Calculated properties

When cubic RbCdCl3 is calculated with PBEsol, the V/N is 28 Å³ per atom. When RbCdCl3 (Pnma) is measured, the volume is 26.90 Å³/atom (diffraction). When SrO2 (space group C2/c, No. 15) (shear strain of +0.75% between the [010] and [001] directions) is calculated with MS-B86bl (remark: doubtful: the differences between the cells may be largely numerical noise or rounding), the electron effective mass m* is 1.03 m₀. When Nb2NiAl3 (space group R-3m) is calculated with TM, the DOS within ~0.2 eV of E_F is 0.586 states/eV per atom. We ran HSE06 on CuTa2O6 (space group P-421m, No. 113) and found that its largest local magnetic moment (spin contribution) is 0.799 Bohr magnetons.